Calculations on Ti$_4$S$_5$Se$_3$ in Pm with LDA yield a density of states N(E) averaged over approximately E$_F$ ± 0.4 eV of 0.331 states/eV per atom.
Calculations on TaCo$_2$In in Fm$\bar{3}$m (cell parameters taken from TaRu$_2$In) with HSE12s yield a net magnetic moment μ of 0.73 μB/atom.
With PBEsol+D3(BJ), we obtain for NaLiCs$_2$S$_2$ in C2/m (remark: doubtful) a hole effective mass (harmonic mean over directions) of 1.115 mₑ.
With PBEsol, we obtain for Fr$_2$RhF$_5$ in P4/mmm a formation energy from the elements of -2.17 eV atom⁻¹.
With HSE06, we obtain for Sc$_3$Hf$_2$AlRh$_6$ in Immm a density of states N(E) averaged over approximately E$_F$ ± 0.4 eV of 0.431 states/eV per atom and a Γ-point frequency of the computational cell's topmost phonon branch of 290.7 cm⁻¹.
Calculations on 3R-molybdenum diselenide (-3% axial strain in the [11$\bar{2}$0] direction) with GLLB-SC yield a theoretical minimum direct energy gap of 2.110 eV. Measurements on unstrained MoSe2 (P63/mmc) find a smallest direct gap of 1.42 eV (bulk).
Calculations on Ta$_5$NbSi$_4$ in P4/m with HSE06 yield a density of states N(E) averaged over approximately E$_F$ ± 0.4 eV of 0.420 states/eV per atom, a Γ-point frequency of the computational cell's topmost phonon branch of 482.1 cm⁻¹ and an enthalpy of mixing ΔH$_{mix}$ from the P4/mbm end members Nb$_3$Si$_2$ and Ta$_3$Si$_2$ of 7.075 meV/atom.
Calculations on AlPS4 in I-4 (-1% biaxial strain in the (001) plane) with PBEsol yield an average volume per atom of 21.8 Å3/atom. As measured, unstrained AlPS4 (P222) has a volume of 23.99 Å³/atom (diffraction).
Calculations on RbZnP in P4/nmm with r2SCAN yield a conduction-band effective mass of 0.24 mₑ.
Calculations on K2CdFCl3 in Immm with r2SCAN yield an average electronic part of the relative permittivity of 2.536 and a long-wavelength index of refraction (isotropic average) of 1.592.
With BEEF-vdW, we obtain for MoCuNi$_2$ in I$\bar{4}$m2 an average volume per atom of 12.4 Å3/atom.
With MACE-MPA-0 (machine-learned potential), we obtain for Ta$_8$Co$_3$C in P422 an incompressibility of 241 GPa.